First-principles data

crystal; space group; measured; method; volume [A^3/atom]
rock-salt LiCl; Fm3̄m; volume = 17.00 Å³/atom (diffraction); PBE+D3; 16.7
Janus SnSSe; P3m1; -; PBE+D3(BJ); 24.0
Au4Pb2As3Sb; Cm; -; PET-MAD-S 1.6 (machine-learned potential); 26.3
HfTi2Nb2C2N3; Imm2; -; r2SCAN; 10.7
titanium tantalum silicide TiTaSi₄; Amm2; -; PET-OMAD-S (machine-learned potential); 14.2
SnGeSb₂Se₂Te₃; Cm; -; LDA; 29.0
WNbGeSi₃; Pm; -; PBEsol; 14.3
ZrSiN₂O; Cc; -; PBE; 15.7